Task: estimate the r2SCAN+D3(BJ)-ATM result for Y3Bi5O4 (space group No. 5).
Answer: volume 24.2 Å³/atom

Q: What does rigid-ion Morse (force field) give for MgCaO2 (space group No. 166) (under biaxial strain of -1.6% in the (0001) plane)?
A: The volume is 11.3 Å³/atom.

Q: What does PBEsol give for La2PdCuGe2 (space group No. 187) (at a pressure of 1.5 GPa)?
A: The volume is 21.5 Å³/atom.

Task: estimate the r²SCAN result for In5P3As2 (space group C2).
Answer: volume 26.8 Å³/atom

Task: estimate the MACE-MPA-0 (machine-learned potential) result for IrRuGe4 (space group P4/mmm).
Answer: volume 17.3 Å³/atom

Task: estimate the MACE-MPA-0 (machine-learned potential) result for L21 TiNi2Sn.
Answer: volume 14.3 Å³/atom
Experimentally, it has a volume of 14.11 Å³/atom (diffraction).

Task: estimate the r²SCAN result for ordered Na0.5Li0.5MgBN2 (space group No. 21).
Answer: volume 13.6 Å³/atom

Task: estimate the rev-vdW-DF2 result for CaC2-type YC2 (under biaxial strain of +2% in the (001) plane).
Answer: volume 14.3 Å³/atom
When unstrained YC2 (I4/mmm) is measured, the volume is 13.95 Å³/atom (diffraction).

Task: estimate the CHGNet 0.3.0+D3(BJ) (machine-learned potential) result for Cd3Zn2Se3STe (space group Cm) (+2% uniaxial strain along [010]).
Answer: volume 26.4 Å³/atom

Q: What does PET-OMAD-S (machine-learned potential) give for Mg3In (space group No. 194)?
A: The volume is 22.0 Å³/atom.

Q: What does r²SCAN give for In3GaSb4 (space group P-4m2)?
A: The volume is 33.6 Å³/atom.

Task: estimate the r²SCAN result for PbTi2SnO6 (space group No. 38) (under biaxial strain of +3.6% in the (001) plane).
Answer: volume 13.2 Å³/atom

Task: estimate the PBEsol result for Hf2AlC (space group No. 160).
Answer: volume 16.3 Å³/atom

Q: What does PBEsol give for InGa2P2As (space group No. 119)?
A: The volume is 22.6 Å³/atom.

Q: What does LDA give for CaSnSe2 (space group No. 123)?
A: The volume is 25.3 Å³/atom.

Task: estimate the SevenNet-l3i5 (machine-learned potential) result for Sr2YScAg2Se6 (space group No. 8).
Answer: volume 25.8 Å³/atom